First-principles data

formula & space group & system & theory & remark & result & lab value \\
\hline
DyNiSb & F-43m & - & MACE-MPA-0 (machine-learned potential) & - & mean atomic volume 21.5 Å^3/atom & volume = 20.92 Å³/atom (diffraction) \\
TiSnS₃Se & Ima2, No. 46 & neutral missing Sn atom (VSn), 24-atom cell & GGA-PBEsol & - & average DOS within approximately ±0.4 eV of the Fermi level 0.250 states/eV per atom & - \\
In₂CS & R3m, No. 160 & neutral missing In atom (VIn) (4-fold site), 28-atom cell & GGA-PBE & doubtful: the moment doesn't fit the electron count, so bands are partly filled on this k-mesh & M_tot per cell 1.222 μB; largest local spin magnetic moment μ_spin 0.654 μB & - \\
Ru₃Co & C2/m, No. 12 & (001) face, 13.7 Å film & GGA-PBEsol & - & average DOS within approximately ±0.2 eV of the Fermi level 1.266 states/eV per atom; spin polarization around the Fermi energy 0.63 % & - \\
titanium aluminide (TiAl) & P4/nmm, No. 129 & (100) face, 5.6 Å film & DFT-LDA & - & calculated bandgap energy 0.00 eV & bulk TiAl (P4/mmm): band gap = 0 eV (metallic, no gap) \\
HfZrS₂Se₂ & Cm, No. 8 & - & PBE+D3(BJ) & - & avg. interlayer spacing 5.904 angstrom & - \\
CuPt-ordered InGaSb₂ & - & neutral Ga-on-Sb antisite (GaSb) (next to 1 Ga and 3 In), 28-atom cell & GGA-PBE & doubtful & M_tot per cell 0.228 μB; largest local spin magnetic moment μ_spin 0.025 μB & - \\
TiMo & Cmmm, No. 65 & - & PET-OMat-S (machine-learned potential) & - & mean atomic volume 15.9 Å^3/atom & - \\
gallium antimonide (GaSb) & - & slab model of the (110) surface, about 9 Å thick, with P for the outermost Sb & GGA-PBE & - & VBM depth below vacuum 4.70 eV & - \\
alpha-cadmium indium selenide & - & neutral In-on-Cd antisite (InCd), 28-atom cell & DFT-LDA & - & calculated maximum bandgap in the neighbourhood of the Fermi energy 0.719 eV; calculated ε(lowest unoccupied) − ε(highest occupied) 0.000 eV & undoped CdIn2Se4 (P-42m): band gap = 1.55 eV (photocurrent spectral response in a photoelectrochemical cell) \\
Hf3VN4 & R-3m & Zr substituting for Hf (site 1 of 2), 8.33% Zr & GGA-PBEsol & doubtful: the cells may differ in a second way, such as a distortion that only some of them made, so their differences needn't come from the stated change & lattice constant a 3.132 angstrom; c-axis length 30.17 angstrom; average distance from the dopant site to its 6 nearest neighbors 2.259 angstrom; per-atom volume change ΔV/V0 0.379 % & - \\
Mg2SO & P4/mmm & (110) surface, 19.4 Å film & GGA-PBE & - & VBM depth below vacuum 5.54 eV & - \\
Fe₄Ni & C2/m, No. 12 & - & GGA-PBEsol & - & mean atomic volume 11.1 Å^3/atom & - \\
Ag & Fm-3m & - & r²SCAN+SOC & - & average DOS within approximately ±0.2 eV of the Fermi level 0.263 states/eV per atom; Fermi-surface average of vF 14.71 10⁵ m/s & - \\
vanadium pentoxide (V₂O₅) & - & slab model of the (010) surface, about 12 Å thick, with S for the outermost O & GGA-PBEsol & - & electron affinity χ 5.58 eV & - \\
Ag2Cu3Se4 & P-43m & - & GGA-PBEsol & - & average DOS within approximately ±0.4 eV of the Fermi level 0.628 states/eV per atom & - \\
Cs₅ClBr₄ & I4/m, No. 87 & (100) face, 16.9 Å film & GGA-PBEsol & - & electron affinity χ 1.38 eV & - \\
cubic double perovskite strontium chromium rhenium oxide & - & - & PBE+U & doubtful & calculated bandgap energy 0.00 eV & Sr2CrReO6 (Fm-3m): band gap = 0.21 eV (film, optical absorption and electrical transport) \\
SnGeSe₂ & P2₁/m, No. 11 & two-dimensional crystal, 2 layers & DFT-LDA & - & VBM depth below vacuum 5.09 eV & - \\
Li2TiO3 & C2/c & - & GGA-PBEsol & - & mean atomic volume 8.5 Å^3/atom & - \\
zinc-blende SiGe & - & (110) face, 5.9 Å film, hydrogen-capped & HSEsol & - & calculated minimum direct band gap 2.147 eV & - \\
Mg₂SnSiN₄ & I-4, No. 82 & - & HSE06 hybrid DFT & - & calculated bandgap energy 3.43 eV & - \\
3R-niobium disulfide & - & - & rVV10 & - & ΔEf -1.17 eV atom⁻¹ & NbS2 (phase not stated): formation enthalpy = -356 kJ/mol (298.15 K) \\
ZnInAl₃ & P-1, No. 2 & - & GGA-PBEsol & - & crystal density 4.817 g cm⁻³; mean distance to the closest neighbouring atom 2.741 angstrom; lattice constant a 5.228 angstrom; b-axis length 5.597 angstrom; c-axis length 6.538 angstrom; average bond length from Zn to its 12 closest atoms 2.997 angstrom & - \\
KGdO₂ & R-3m, No. 166 & (11-20) face, 7.0 Å film & GGA-PBEsol & - & surface energy σ 1.02 J m-2 & - \\
HfZrO4 & P21/c & - & DFT-LDA & - & lattice constant a 5.769 angstrom; b-axis length 4.798 angstrom; c-axis length 5.768 angstrom & - \\
RuRh3 & Pm-3m & - & GGA-PBEsol & - & mean atomic volume 13.4 Å^3/atom & - \\
WMo₃S₈ & Pm, No. 6 & - & PBE+D3(BJ) & - & mean atomic volume 17.6 Å^3/atom & - \\
PtSTe & P3m1, No. 156 & (11-20) face, 7.7 Å film & PBE+rVV10L & - & average DOS within approximately ±0.2 eV of the Fermi level 0.724 states/eV per atom & - \\
lithium bismuthide (Li₃Bi) & P6₃/mmc, No. 194 & (0001) face, 8.5 Å film & GGA-PBEsol & - & electron affinity χ 2.18 eV & - \\
NiAgAl2 & C2/m & - & vdW-DF & - & average DOS within approximately ±0.2 eV of the Fermi level 0.381 states/eV per atom; Fermi-surface average of vF 6.723 10⁵ m/s & - \\
CdZn₂S₂Se & Imm2, No. 44 & (100) face, 6.0 Å film & GGA-PBE & - & surface energy σ 0.37 J m-2 & - \\